DFT results

As measured, unstrained MnGa2Se4 (defective chalcopyrite, I-4) has a band gap of 2.67 eV (single crystal, 0 K, temperature-dependent optical absorption). manganese gallium selenide (I-4) (-2.4% (001) biaxial strain) was studied in PBEsol+DMFT, where its calculated band-gap energy equals 1.9 eV.
Within HISS, Ge2Pb5C (Pmm2) (remark: doubtful: it relaxed to a cell whose proportions differ from the given one's by over 8%) is found to have a calculated band-gap energy of 0.0 eV.
MnSc2S2Se2 (P1) was studied in M08-HX, where its calculated band-gap energy equals 5.0 eV.
As measured, ZnTiO3 (R-3) has a band gap of 3.1 eV. Within GGA-PBEsol, zinc metatitanate (Cmc21) is found to have a calculated band-gap energy of 2.5 eV.
Within HSE, TiNbWAl (P4mm) is found to have a calculated band-gap energy of 0.0 eV.
Mg2LiNi (P4/mmm) (on the lattice of Mg2PdNi) was studied in PBEsol+DMFT, where its calculated band-gap energy equals 0.0 eV.
Within GGA-PBEsol, SrIn2I4 (C2/m) (P = 4 GPa) is found to have a calculated band-gap energy of 1.5 eV.
Within GGA-PBEsol, InAl3N4 (Pm) is found to have a calculated band-gap energy of 2.1 eV.